Task: estimate the PET-MAD-S 1.6 (machine-learned potential) result for Ca2OS (I-42d, no. 122).
Answer: volume 20.4 Å³/atom

Task: estimate the r2SCAN result for K2LiGaF6 (Fm-3m, no. 225).
Answer: volume 12.4 Å³/atom

Task: estimate the MACE-MPA-0+D3(BJ) (machine-learned potential) result for FeGa3 (P42/mnm) (-0.75% uniaxial strain along [100]).
Answer: volume 15.2 Å³/atom
In the lab, unstrained FeGa3 (P42/mnm) shows a volume of 16.07 Å³/atom (diffraction).

Task: estimate the LDA result for Cs2AgLaCl6 (Fm-3m).
Answer: volume 30.4 Å³/atom